With r2SCAN meta-GGA, we obtain for BeAg2HfS4 (I-42m, No. 121) an elastic constant C33 of 82.91 GPa, an elastic constant C44 of 13.36 GPa, a Poisson's ratio (Hill average) of 0.401, a longitudinal speed of sound in a polycrystal of 4.112 km/s, a transverse speed of sound in a polycrystal of 1.670 km/s and an elastic Debye temperature of 203.5 K.
With DFT (PBEsol), we obtain for La3Sb2Te (P-3m1, No. 164) an elastic constant C33 of 79.98 GPa, an elastic constant C44 of 50.88 GPa, a Poisson's ratio (Hill average) of 0.275, a longitudinal speed of sound in a polycrystal of 3.914 km/s, a transverse speed of sound in a polycrystal of 2.182 km/s and an elastic Debye temperature of 224.8 K.
With DFT-LDA, we obtain for Ni3AuIn2 (P6/mmm, No. 191) an elastic constant C33 of 239.5 GPa, an elastic constant C44 of 42.47 GPa, a Poisson's ratio (Hill average) of 0.346, a longitudinal speed of sound in a polycrystal of 4.424 km/s, a transverse speed of sound in a polycrystal of 2.148 km/s and an elastic Debye temperature of 286.1 K.
Calculations on LiSr2AgP2 (P-6m2, No. 187) (on the lattice of LiBa2AgP2) with r2SCAN meta-GGA yield an elastic constant C33 of 57.88 GPa, an elastic constant C44 of 20.34 GPa, a Poisson's ratio (Hill average) of 0.169, a longitudinal speed of sound in a polycrystal of 4.178 km/s, a transverse speed of sound in a polycrystal of 2.637 km/s and an elastic Debye temperature of 291.2 K.
Calculations on Mg2ZrSnO6 (R3) with r2SCAN meta-GGA yield an elastic constant C33 of 269.7 GPa, an elastic constant C44 of 100.3 GPa, a Poisson's ratio (Hill average) of 0.265, a longitudinal speed of sound in a polycrystal of 7.587 km/s, a transverse speed of sound in a polycrystal of 4.287 km/s and an elastic Debye temperature of 632.3 K.
With HSE06 hybrid DFT, we obtain for YLuIn2Al4 (P4/mmm) an elastic constant C33 of 143.6 GPa, an elastic constant C44 of 53.27 GPa, a Poisson's ratio (Hill average) of 0.202, a longitudinal speed of sound in a polycrystal of 4.841 km/s, a transverse speed of sound in a polycrystal of 2.959 km/s and an elastic Debye temperature of 355.4 K.
Calculations on zinc telluride (R3m, No. 160) with DFT (PBEsol) yield an elastic constant C33 of 97.82 GPa, an elastic constant C44 of 19.98 GPa, a Poisson's ratio (Hill average) of 0.294, a longitudinal speed of sound in a polycrystal of 3.778 km/s, a transverse speed of sound in a polycrystal of 2.039 km/s and an elastic Debye temperature of 223.4 K. As measured, ZnTe (F-43m) has a Poisson's ratio of 0.3 (isotropic average of measured elastic constants), a longitudinal speed of sound of 3.8 km/s (298 K) and a Debye temperature of 225 K (from low-temperature elastic constants, on a single crystal).
With r2SCAN meta-GGA, we obtain for Ti4CdSiC2 (P-6m2) an elastic constant C33 of 274.1 GPa, an elastic constant C44 of 80.16 GPa, a Poisson's ratio (Hill average) of 0.227, a longitudinal speed of sound in a polycrystal of 7.165 km/s, a transverse speed of sound in a polycrystal of 4.258 km/s and an elastic Debye temperature of 584.0 K.
Calculations on MgCdSe2 (I-42d) with r2SCAN meta-GGA yield an elastic constant C33 of 64.07 GPa, an elastic constant C44 of 24.15 GPa, a Poisson's ratio (Hill average) of 0.354, a longitudinal speed of sound in a polycrystal of 4.050 km/s, a transverse speed of sound in a polycrystal of 1.925 km/s and an elastic Debye temperature of 213.7 K.
With r2SCAN meta-GGA, we obtain for AgCd2InSe4 (I-42m, No. 121) an elastic constant C33 of 61.98 GPa, an elastic constant C44 of 20.42 GPa, a Poisson's ratio (Hill average) of 0.374, a longitudinal speed of sound in a polycrystal of 3.564 km/s, a transverse speed of sound in a polycrystal of 1.597 km/s and an elastic Debye temperature of 175.8 K.
Calculations on Zr3MoCo2Cu2 (P4mm, No. 99) (on the lattice of Ti3MoCo2Cu2) with DFT (PBEsol) yield an elastic constant C33 of 332.5 GPa, an elastic constant C44 of 106.3 GPa, a Poisson's ratio (Hill average) of 0.382, a longitudinal speed of sound in a polycrystal of 6.236 km/s, a transverse speed of sound in a polycrystal of 2.729 km/s and an elastic Debye temperature of 388.6 K.
With HSE06 hybrid DFT, we obtain for CoGe2 (I4/mcm) an elastic constant C33 of 307.6 GPa, an elastic constant C44 of 36.25 GPa, a Poisson's ratio (Hill average) of 0.311, a longitudinal speed of sound in a polycrystal of 5.524 km/s, a transverse speed of sound in a polycrystal of 2.894 km/s and an elastic Debye temperature of 405.4 K.
Calculations on Ti4W5 (I4/mmm, No. 139) with DFT (PBEsol) yield an elastic constant C33 of 319.6 GPa, an elastic constant C44 of 52.28 GPa, a Poisson's ratio (Hill average) of 0.365, a longitudinal speed of sound in a polycrystal of 4.711 km/s, a transverse speed of sound in a polycrystal of 2.174 km/s and an elastic Debye temperature of 290.6 K.
Calculations on Sr4PdAg3 (R-3m) with HSE06 hybrid DFT yield an elastic constant C33 of 48.06 GPa, an elastic constant C44 of 12.18 GPa, a Poisson's ratio (Hill average) of 0.314, a longitudinal speed of sound in a polycrystal of 2.850 km/s, a transverse speed of sound in a polycrystal of 1.485 km/s and an elastic Debye temperature of 159.5 K.
With DFT (PBEsol), we obtain for MgSc3Pt2 (P4/mmm) an elastic constant C33 of 98.24 GPa, an elastic constant C44 of 53.04 GPa, a Poisson's ratio (Hill average) of 0.293, a longitudinal speed of sound in a polycrystal of 4.293 km/s, a transverse speed of sound in a polycrystal of 2.323 km/s and an elastic Debye temperature of 290.4 K.
With r2SCAN meta-GGA, we obtain for AgRuNi2C (P4/mmm, No. 123) an elastic constant C33 of 497.2 GPa, an elastic constant C44 of 66.03 GPa, a Poisson's ratio (Hill average) of 0.329, a longitudinal speed of sound in a polycrystal of 5.931 km/s, a transverse speed of sound in a polycrystal of 2.991 km/s and an elastic Debye temperature of 438.8 K.
Calculations on BiAsSe3 (R3m) with rVV10 yield an elastic constant C33 of 48.28 GPa, an elastic constant C44 of 25.38 GPa and a Poisson's ratio (Hill average) of 0.262.
Calculations on Rb5CuO2Te (P4/mmm, No. 123) with DFT (PBEsol) yield an elastic constant C33 of 45.10 GPa, an elastic constant C44 of 6.08 GPa, a Poisson's ratio (Hill average) of 0.314, a longitudinal speed of sound in a polycrystal of 3.042 km/s, a transverse speed of sound in a polycrystal of 1.583 km/s and an elastic Debye temperature of 166.0 K.
With r2SCAN meta-GGA, we obtain for Ti6Ge2Pt (P-62m, No. 189) an elastic constant C33 of 164.2 GPa, an elastic constant C44 of 91.60 GPa, a Poisson's ratio (Hill average) of 0.299, a longitudinal speed of sound in a polycrystal of 5.768 km/s, a transverse speed of sound in a polycrystal of 3.087 km/s and an elastic Debye temperature of 403.8 K.
With HSE06 hybrid DFT, we obtain for Ba5Bi2OSe (P4/mmm, No. 123) (on the lattice of Ba5Bi2OTe) an elastic constant C33 of 51.88 GPa, an elastic constant C44 of 18.33 GPa, a Poisson's ratio (Hill average) of 0.230, a longitudinal speed of sound in a polycrystal of 3.159 km/s, a transverse speed of sound in a polycrystal of 1.870 km/s and an elastic Debye temperature of 181.4 K.
With r2SCAN meta-GGA, we obtain for HgZn5S5Se (P3m1) an elastic constant C33 of 143.9 GPa, an elastic constant C44 of 24.70 GPa, a Poisson's ratio (Hill average) of 0.318, a longitudinal speed of sound in a polycrystal of 4.691 km/s, a transverse speed of sound in a polycrystal of 2.424 km/s and an elastic Debye temperature of 292.8 K.
Calculations on KInSe2 (R-3m, No. 166) (on the lattice of AgInSe2) with HSE06 hybrid DFT yield an elastic constant C33 of 107.3 GPa, an elastic constant C44 of 51.35 GPa, a Poisson's ratio (Hill average) of 0.339, a longitudinal speed of sound in a polycrystal of 4.830 km/s, a transverse speed of sound in a polycrystal of 2.385 km/s and an elastic Debye temperature of 281.6 K.
With rVV10, we obtain for MoW3Se7Te (P3m1, No. 156) an elastic constant C33 of 55.24 GPa, an elastic constant C44 of 14.45 GPa and a Poisson's ratio (Hill average) of 0.232.
Calculations on carbonyl sulfide (R3m, No. 160) with vdW-DF2 yield an elastic constant C33 of 35.38 GPa, an elastic constant C44 of 2.23 GPa and a Poisson's ratio (Hill average) of 0.298.